Computed values

Formula & Symmetry & Case & Functional & Remark & Result & measured \\
\hline
orthorhombic C₆H₆O₇ & P2₁2₁2₁, orthorhombic & - & rVV10 & - & volume 9.3 Å³/atom & volume 9.64 Å³/atom (292 K, diffraction) \\
tetragonal Sn₂TeO₅ & P-42₁c, tetragonal & - & SevenNet-0 (machine-learned potential) & without LO-TO splitting & highest zone-center phonon 716 cm-1 & - \\
monoclinic nickel monosilicide & C2/m, monoclinic & - & HSE06 & - & volume 11.8 Å³/atom & NiSi (Pnma): volume 12.09 Å³/atom (diffraction) \\
tetragonal TaHf₇ & I4/mmm, tetragonal & at the lattice parameters of TaNb₇ & PBEsol & - & bulk modulus 194 GPa & - \\